DFT results

crystal  space group  system  theory  remark  result  experimental value
SrSn2Si2  P-3m1  +2.25% uniaxial strain along [0001]  PBE  -  ΔE vs. the undeformed cell 1.869 meV/atom; uniaxial stress σ (positive in tension) 0.993 GPa  -
corundum-type In₂O₃  -  -2.4% (0001) biaxial strain, out-of-plane dimension fixed  PBEsol  -  ⟨dNN⟩ 2.094 Å; min. O–1NN distance 2.094 Å; longest O bond length in the first coordination shell 2.225 Å  -
MgZn₄O₅  I4̄  -  rSCAN  doubtful: it includes the strain energy of another functional's geometry  ΔHf -1.92 eV per atom  -
γ′-Fe₄C  -  under uniaxial strain of +3% in the [111] direction  RPBE  -  net magnetic moment μ 1.65 μB per atom  -
LiBiTi2O6  P4/mmm  -  PBEsol  doubtful: it includes the strain energy of another functional's geometry  ΔHf -2.44 eV per atom  -
Ti₃W₃SiGe₂  P6̄2m  -  PBE  -  D(EF) 0.885 states/eV per atom  -
InGaP₂  P3m1  -  PBEsol  -  volume per atom 22.7 Å³ per atom  -
MgLa₂BiO₆  R3̄  -  PBE  -  volume per atom 15.0 Å³ per atom  -
GeSiCSn  Pmm2  -  PBEsol  -  ΔHf 0.41 eV per atom  -
SnGeO₄  Cmmm  ε_biax = +0.5% in the (001) plane  PBEsol  -  lowest optical-branch frequency at the BZ center (negative for an imaginary mode) 119.6 cm-1  -
Au8S  F-43m  -  PBEsol  -  volume per atom 19.0 Å³ per atom  -
BaAg2O2  I41/amd  on the lattice of SrAg2O2  PBEsol  -  mh* (harmonic average over directions) 0.466 m0  -
BaSe3  P-421m  +3% uniaxial strain along [100]  PBEsol  -  lowest optical-branch frequency at the BZ center (negative for an imaginary mode) 55.43 cm-1  -
ScTaV₄  F4̄3m  -  PET-OMat-S (machine-learned potential)  -  elastic constant C11 25.14 GPa; elastic constant C12 174.2 GPa; elastic constant C44 2.01 GPa  -
Hf₂SSe₃  P3̄m1  P3̄m1 ordering, 25% unlike pairs  PBEsol  -  calculated VBM–CBM gap 0.26 eV  Hf2SSe3 (alloy, P-3m1): band gap = 1.35 eV (300 K, optical absorption edge)
Ga3AlO6  R32  on the lattice of In3AlO6  PBEsol  -  me* 0.15 m0  -
Rb2VGe3O9  P63/m  -  PBE+U  -  maximum spin magnetic moment on a single atom 1.000 μB  -
Li₃PS₄  I4̄2m  at 2.5 gigapascals  r2SCAN  -  mh* (harmonic average over directions) 1.256 m0  -
TiCoNi₃Si₁₀  R3m  -  PET-OMat-S (machine-learned potential)  without LO-TO splitting  highest Γ-point phonon frequency 390 cm-1  -
GeSe  -  2D form, uniaxially strained by +6% along a shortest lattice vector  PBEsol  -  conduction band minimum below the vacuum level 3.89 eV  -
TaHfC₂  P3̄m1  -  PBEsol  -  density of electronic states g(E) within roughly 0.2 eV on either side of the Fermi level 0.289 states/eV per atom; mean Fermi velocity ⟨vF⟩ 5.976 10⁵ m/s  -
HfZr₂SiO₈  C2/m  -3% strain along [100], no Poisson relaxation  MS2  -  mh* (harmonic average over directions) 2.776 m0; ΔE vs. the undeformed cell 9.108 meV/atom; uniaxial stress σ (positive in tension) -8.398 GPa  -
BaAlGe  P6̄m2  ε_biax = +0.75% in the (0001) plane  r2SCAN  -  calculated VBM–CBM gap 0.00 eV  unstrained BaAlGe (P-6m2): band gap = 0 eV (a metal, no gap)
SrInSi₂  P4/mmm  at 0.5 gigapascals  MS2  doubtful  mean Fermi velocity ⟨vF⟩ 7.506 10⁵ m/s  -
MoReS₄  -  2D form, biaxially strained in plane by +2%  LDA (VWN)  -  density of electronic states g(E) within roughly 0.2 eV on either side of the Fermi level 0.576 states/eV per atom  -
CuMn₂AsSe₄  Cm  -  LDA  -  calculated VBM–CBM gap 0.18 eV  -
Ti3Nb3C2N4  P3m1  -  LDA  -  calculated VBM–CBM gap 0.00 eV  -
VReS₄  -  2D form, uniaxially strained by +4.5% along a shortest lattice vector  PBE  -  calculated lowest direct band-gap energy E_dir 1.138 eV  -
KInBr₂  P3̄m1  -  PBEsol  doubtful  mh* (harmonic average over directions) 1.403 m0  -
AgAl₂Au  Cmmm  -  PET-OMat-S (machine-learned potential)  -  volume per atom 17.4 Å³ per atom  -
Be₃AlPBi₂  P6̄m2  -  PET-MAD-S 1.6 (machine-learned potential)  -  lowest optical-branch frequency at the BZ center (negative for an imaginary mode) -192.6 cm-1  -
Y2Sc4InN7  I4mm  +0.75% shear strain between [100] and [001]  MACE-MPA-0+D3(BJ) (machine-learned potential)  -  ΔE vs. the undeformed cell 0.305 meV/atom; shear stress 1.047 GPa  -